compound	symmetry	case	theory	remark	result	measured
triclinic Ni16GeP5	#2	-	r²SCAN	-	volume 10.7 Å³ per atom	-
Zr6ON	R32	interstitial C	r²SCAN	-	binding energy of one added C atom 1.69 eV; volume that one added C atom takes up 3.3 Å³; change of the cell's net moment with one C atom added 0.00 μB	-
tetragonal ZnBeSe2	#122	-	r2SCAN+rVV10, without spin-orbit coupling, over all directions	-	mean electron mass 0.38 electron masses	-
monoclinic Ge3TeSe2	#12	-	r2SCAN+rVV10	-	density 5.46 g/cm³; energy above competing phases 9 meV/atom; cohesive energy 3.52 eV/atom	-
BaCa(CO3)2	P321	-	derived from HSE06, and from the study of self-trapping (r2SCAN, with the carrier's self-interaction removed), with any spin-orbit correction	-	calculated band gap, with any spin-orbit shift, less the depth of the self-trapped hole's level 4.19 eV	-
orthorhombic La2MgO4	#64	-	HSE06	-	calculated band gap 4.67 eV	-
triclinic TiBe8Si7As4P12	#1	-	HSE06	-	net moment 0.00 μB per atom	-
trigonal CoNiSb2	#164	-	r²SCAN	-	volume 16.9 Å³ per atom	-
ZrRuSb	F-43m	(110) surface	PBEsol	-	work function 3.99 eV	-
monoclinic CuCdGaS3	#8	Ca incorporated on the Ga sublattice	r2SCAN, against HSE06's band edges	-	defect's acceptor level, above the valence-band top 0.16 eV; defect's deepest level, from the nearer band edge 0.16 eV; peak of the defect's emission 1.12 eV; defect's classical barrier to capture 2.23 eV	-
tetragonal thorium tetraboride	#127	-	r²SCAN	-	energy of formation -0.65 eV per atom	formation enthalpy = -52 kcal/mol (tetragonal, D1e type, 298 K)
BaAu2SnS4	C2221	-	r²SCAN	-	volume 26.1 Å³ per atom	-
monoclinic Sn4TeSe3	#6	-	r2SCAN+rVV10	-	energy of formation -0.41 eV per atom	-
rhombohedral Hf3MnFe8	#160	-	r²SCAN	-	shear modulus 93 GPa; Young's modulus 233 GPa	-
LiN2	P63/mmc	-	r2SCAN+rVV10	-	density 2.04 g/cm³; energy above competing phases -32 meV/atom; cohesive energy 4.07 eV/atom; states at Fermi level 0.28 per eV per atom	-
tetragonal BaRh2B2	#139	-	r²SCAN	-	shear modulus 55 GPa; Young's modulus 139 GPa	-
BaYAgSe3	Cmcm	-	r²SCAN	-	volume 27.2 Å³ per atom	volume = 26.36 Å³/atom (diffraction)
Sc2HfO5	Cmc21	-	r²SCAN	-	energy of formation -3.84 eV per atom	-
tetragonal Pt5Cu4	#139	-	r²SCAN	-	shear modulus 71 GPa; Young's modulus 191 GPa	-
orthorhombic Ag4ZnGa	#62	(203) surface	RPBE	-	surface energy 0.62 J/m²	-
tetragonal lanthanum oxytelluride	#139	-	G0W0 with spin-orbit coupling	-	calculated band gap 3.18 eV	-
Gd8CoAl7O24	P-1	-	r²SCAN	-	largest atomic moment 6.87 μB; magnetisation 0.00 T; lead of parallel spins over the best other order -2 meV per magnetic atom	-
monoclinic Ba2AlGe2	#12	-	PBEsol	-	shear modulus 23 GPa; Young's modulus 55 GPa	-
rhombohedral FeAlO3	#148	-	r2SCAN+U	-	energy of a vacancy of O in a face 3.36 eV	-
orthorhombic Ba2Sc2O5	#55	neutral Sc vacancy	r²SCAN	-	change of the net moment by a vacancy 1 μB	-
WIr2	Cmcm	elements: metals	r²SCAN	-	energy of the cheapest swap of two unlike atoms 0.90 eV	-
tetragonal Ba3In2O5Cl2	#139	-	r²SCAN	-	volume 18.9 Å³ per atom	volume = 18.64 Å³/atom (diffraction)
triclinic AgNb8Mo3O30(O2)	#1	-	HSE06	-	calculated band gap 1.90 eV	-
Ag2BeGeSe4	I-42m	(213) surface	r2SCAN+rVV10	may be polar	surface energy 0.53 J/m²	-
monoclinic Bi3Nb12SbO36	#8	-	r2SCANh	-	calculated band gap with spin-orbit coupling 3.21 eV; density 5.91 g/cm³; energy above competing phases 19 meV/atom	-
cubic Co2GaSn	#225	(211) surface	r²SCAN	-	surface energy 1.26 J/m²	-
rhombohedral Ba24Sr7PbO32	#160	-	r2SCAN0	-	net moment 0.00 μB per atom	-